Calculated properties

crystal	symmetry	case	functional	volume per atom [Å³ per atom]	measured
InO6Pb2V	Pmm2	(001) in-plane biaxial strain of +2%	rev-vdW-DF2	14.8	-
GeSb2Se2Te2	Pmm2	-	PET-OMAD-S (machine-learned potential)	28.8	-
Fe2Pt3Ni3	P4mm	+2% biaxial strain in the (001) plane	EAM (force field)	12.2	-
AlNbO6Pb2	P4/mmm	-	DFT-PBE	12.5	-
SrRuO3	Cmcm	-	MACE-MPA-0 (machine-learned potential)	12.5	SrRuO3 (Pnma): volume = 12.08 Å³/atom (diffraction)
CdO6Sn2Zn	R3	(0001) in-plane biaxial strain of -0.8%	PET-OMAD-S (machine-learned potential)	12.1	-
tungsten mononitride	P6_3mc	-	PET-MAD-S 1.6 (machine-learned potential)	11.8	WN (P-6m2): volume = 10.23 Å³/atom (diffraction)
GeNi2Pt2Si3	Pm	+2% [100] uniaxial strain	DFT-PBEsol	13.7	-
MgSnAs2	P3m1	-	DFT-PBE	28.7	-
InO3Sc	P6_3/mmc	(0001) in-plane biaxial strain of -1%	MACE-MPA-0 (machine-learned potential)	13.0	-
AuLiSb	P4/nmm	-	r2SCAN+rVV10	22.0	-
CuZn	R-3m	-	PET-OMAD-S (machine-learned potential)	12.3	CuZn (Pm-3m): volume = 12.77 Å³/atom (diffraction)
Br3CsTi	P6_3/mmc	(0001) in-plane biaxial strain of +3%	PET-OMat-S (machine-learned potential)	35.0	unstrained Br3CsTi (P63/mmc): volume = 32.27 Å³/atom (diffraction)
CuMgP2Sr	P3m1	-	DFT-PBE	21.3	-
Ba2O6TiZr	P4/mmm	+0.5% [001] uniaxial strain	DFT-PBEsol	13.8	-
B2FeNi	I-4m2	-	PET-OMat-S (machine-learned potential)	8.0	-
AlCaLiP2	Pmmm	-	PET-MAD-S 1.6 (machine-learned potential)	23.7	-
InLiN4Ta2	I-4m2	-	DFT-PBEsol	10.5	-
MnP-type PtGe	Pnma	+0.5% biaxial strain in the (001) plane	DFT-PBE	17.1	unstrained PtGe (Pnma): volume = 16.14 Å³/atom (diffraction)
Ag5BiInO6	P312	-	MACE-MPA-0 (machine-learned potential)	15.4	-
MgZnO2	Cm	-0.5% biaxial strain in the (010) plane	DFT-PBEsol	11.8	-
zinc blende aluminum monophosphide	-	(111) in-plane biaxial strain of +0.8%	DFT-PBE	21.1	-
Pb5STe4	I4/mmm	at 1.5 GPa	DFT-PBEsol	31.0	-
H4K2Mg	I4/mmm	(001) in-plane biaxial strain of +2.4%	PBE+D3(BJ)	15.9	unstrained H4K2Mg (I4/mmm): volume = 15.82 Å³/atom (diffraction)